PBE+U run on MnCsAs3O9 [#146] finished: ΔE_f = -1.9 eV/atom
vdW-DF-cx run on tetragonal BaO2 [I4/mmm] finished: hole conductivity effective mass (directional harmonic mean) = 2.974 m_0
PBEsol run on InScN2 [#123], -0.5% strain applied along the [100] axis finished: c-axis lattice parameter = 4.616 Å, density = 6.547 g/cm3, mean NN distance = 2.272 Å, shortest center-to-vertex distance in the N coordination polyhedron = 2.272 Å, longest N–X distance (X = first-shell neighbor) = 2.308 Å, average transverse strain = 0.118 %
PW91 run on cubic CdS [#216], +1.5% shear deformation between [001] and [110] finished: strain-induced change in total energy = 0.474 meV per atom, shear stress = 0.390 GPa
PBE run on In2Sc3N5 [#139], +2.25% strain applied along the [001] axis finished: average transverse strain = -0.568 %
MACE-MPA-0 (machine-learned potential) run on Pb3STe2 [I4/mmm] finished: softest optical mode frequency at q = 0 (negative if unstable) = -83.17 cm-1
rSCAN run on face-centered cubic Ac (remark: doubtful) finished: mean magnitude of the group velocity on the Fermi surface = 3.618 10⁵ m/s
r²SCAN run on YAlO3 [R3m] finished: hole conductivity effective mass (directional harmonic mean) = 0.825 m_0
MACE-MPA-0 (machine-learned potential) run on AlZnAu [#216] finished: softest optical mode frequency at q = 0 (negative if unstable) = 145.0 cm-1
PET-OMat-S (machine-learned potential) run on Li2SbNbO6 [#148], -1% strain applied along the [11-20] axis finished: mean atomic volume = 11 A^3/atom
PBEsol run on SnK2CSiO7 [#11] finished: mean bond length between the K site and its 6 nearest neighbours = 2.704 Å
PBEsol run on Co4Zr4Sb3As [#215] finished: theoretical band-gap energy = 1.1 eV
LAK run on Ru2NbTa [#47] finished: electronic density of states near the Fermi level (within about 0.2 eV) = 0.984 states/eV per atom, mean magnitude of the group velocity on the Fermi surface = 4.408 10⁵ m/s
r²SCAN run on GeHf3C3Sn [#156], at 6 GPa finished: electronic density of states near the Fermi level (within about 0.2 eV) = 0.112 states/eV per atom
PBEsol run on ZnHgSSe [#156] (remark: doubtful) finished: c-axis lattice parameter = 20.39 Å
PBEsol run on VNbTa2C3 [#160], at 10 GPa finished: a-axis length = 3.047 Å, c-axis lattice parameter = 29.23 Å, density = 11.48 g/cm3, mean NN distance = 2.121 Å
PBE0 run on SnZrBa2O6 [#123] finished: theoretical minimum direct energy gap = 6.043 eV [experiment: BaZr0.5Sn0.5O3 (alloy, Pm-3m): band gap 4.2 eV (UV-vis diffuse reflectance at room temperature)]
PBE run on Al4Cu2CoIr [#35], +1.5% strain applied along the [010] axis finished: a-axis length = 5.053 Å, cell parameter along the b axis = 8.156 Å, c-axis lattice parameter = 5.137 Å, density = 7.627 g/cm3, mean NN distance = 2.534 Å, shortest center-to-vertex distance in the Co coordination polyhedron = 2.547 Å
PBEsol run on NiCo2Nb [#123] finished: mean atomic volume = 12 A^3/atom
PBE+D3(BJ) run on Nb3TaS8 [#10], under biaxial strain of +2% in the (001) plane, other dimensions fixed finished: electronic density of states near the Fermi level (within about 0.4 eV) = 0.516 states/eV per atom, strain-induced change in total energy = 8.389 meV per atom, ⟨σ_∥⟩ (tension positive) = 3.637 GPa
HSE06 run on Sn3BaO4, free-standing 2D crystal finished: theoretical minimum direct energy gap = 2.397 eV
PBE run on rock-salt BaSe [Fm-3m] finished: static relative permittivity = 14 [experiment: static permittivity 10.7]
HSE06@PBE run on HfGe3O8 [#65], biaxially strained by -3.6% in the (001) plane finished: theoretical band-gap energy = 4.2 eV
HSE06@PBE run on PdCs2I2F4 [#12], +1% strain applied along the [010] axis finished: theoretical minimum direct energy gap = 1.305 eV